compound	symmetry	system	experiment	theory	cell volume per atom [Å3/atom]
Lu2O2Se	P-3m1	-	-	PET-MAD-S 1.6 (machine-learned potential)	16.2
Au1 Ga3 Sc3 Si2	P$\bar{6}$2m, No. 189	-	-	GGA-PBEsol	17.0
aluminum nitride (AlN)	P6$_{3}$/mmc, No. 194	-	AlN (P63mc): volume = 10.43 Å³/atom (diffraction)	GGA-PBEsol	8.5
Ag1 Cu1 Mg1 Se2	P2/c, No. 13	-	-	r²SCAN+SOC	22.3
Pb1 S1 Se1 Sn1	R3m, No. 160	+0.8% (0001) biaxial strain	-	PET-OMat-S (machine-learned potential)	27.6
Al2 Fe1 Mn3	P4/mmm, No. 123	-	-	r²SCAN	13.4
Al3 Nb1 Zn2	P4/mmm, No. 123	-	-	PET-OMAD-S (machine-learned potential)	15.7
Ba5P4	Cmce	-1.5% biaxial strain in the (001) plane	unstrained Ba5P4 (Pnma): volume = 32.10 Å³/atom (diffraction)	r²SCAN	32.2
Ir2ZnZr	I4/mmm	-	-	GGA-PBEsol	15.4
SrW2Si2C	P4/mmm	-	-	r²SCAN	16.5
Cs2 K3 Na1 Rb2 S4	Fmm2, No. 42	-	-	PET-OMat-S (machine-learned potential)	35.1
Ag1 Ti2 V1	P4$_{2}$/mmc, No. 131	-	-	GGA-PBEsol	15.4
TaNb2C2	R-3m	-	-	vdW-DF-cx	12.7
Br2 Cl1 Cs4 F4 I1	Amm2, No. 38	-	-	LDA	28.1
ordered Hg$_{0.5}$Zn$_{0.5}$Te	I$\bar{4}$2d, No. 122	-	-	HISS	31.3
Al2 In3 P2 Sb3	R3m, No. 160	under uniaxial strain of -1.5% in the [1$\bar{1}$00] direction	-	HSEsol	27.8
Sc4La	I4/m	-	-	PET-MAD-S 1.6 (machine-learned potential)	27.3
Ga2 Ge1 O6 Zn1	R3, No. 146	-	-	r²SCAN+D3(BJ)-ATM	9.7
ordered Mg$_{0.5}$Zn$_{0.5}$Te	P$\bar{4}$m2, No. 115	-0.75% (001) biaxial strain	-	r²SCAN	30.9
Al1 Au1 La1 Si2	I4mm, No. 107	-	-	HSE06	19.8
KTlPdClBr3	Pm	-	-	SCAN+rVV10	31.8
indium tantalate (InTaO$_{4}$)	C2/m, No. 12	under uniaxial strain of +0.75% in the [010] direction	unstrained InTaO4 (P2/c): volume = 11.98 Å³/atom (diffraction)	HSE06	14.2
yttrium oxyfluoride (YOF)	P4/nmm, No. 129	-	YOF (R-3m): volume = 13.10 Å³/atom (diffraction)	HSE06	11.6
fluorite-type lanthanum dihydride	-	-	volume = 15.17 Å³/atom (diffraction)	HISS	15.1